When Hg2MgTe3 (#44) (temperature: 300) is calculated with HSE06 hybrid DFT, the phonon thermal conductivity in the direction of highest conductivity at 300 K from HSE06 Boltzmann transport calculations is 1.38 W/mK, the isotopically pure mean κL at 300 K (HSE06, BTE) is 1.22 W/mK, the four-phonon scattering fraction for heat-carrying phonons at 300 K (BTE, HSE06) is 27.0 %, the MFP below which phonons contribute 50% of κ_lat at 300 K (HSE06, BTE) is 90.9 nm, the κL along a at 300 K (HSE06, BTE) is 1.38 W/mK and the κph,b (300 K, HSE06 BTE) is 1.03 W/mK.
When MgAgAs-type HfNiSn (temperature: 300) is calculated with HSE06 hybrid DFT, the phonon thermal conductivity in the direction of highest conductivity at 300 K from HSE06 Boltzmann transport calculations is 18.84 W/mK, the isotopically pure mean κL at 300 K (HSE06, BTE) is 19.77 W/mK, the four-phonon scattering fraction for heat-carrying phonons at 300 K (BTE, HSE06) is 3.4 %, the MFP below which phonons contribute 50% of κ_lat at 300 K (HSE06, BTE) is 70.2 nm, the κL along a at 300 K (HSE06, BTE) is 18.84 W/mK and the κph,b (300 K, HSE06 BTE) is 18.84 W/mK. Measurements on it find a thermal conductivity of 6.7 W/(m K) (300 K).
We ran HSE06 hybrid DFT on LuO9Ta3 (#11) (temperature: 300) and found that its phonon thermal conductivity in the direction of highest conductivity at 300 K from HSE06 Boltzmann transport calculations is 6.81 W/mK, its isotopically pure mean κL at 300 K (HSE06, BTE) is 5.02 W/mK, its four-phonon scattering fraction for heat-carrying phonons at 300 K (BTE, HSE06) is 6.8 %, its MFP below which phonons contribute 50% of κ_lat at 300 K (HSE06, BTE) is 14.7 nm, its κL along a at 300 K (HSE06, BTE) is 4.12 W/mK and its κph,b (300 K, HSE06 BTE) is 6.81 W/mK.
We ran HSE06 hybrid DFT on Ca2InN4Sb (#31) and found that its phonon thermal conductivity in the direction of highest conductivity at 300 K from HSE06 Boltzmann transport calculations is 23.41 W/mK.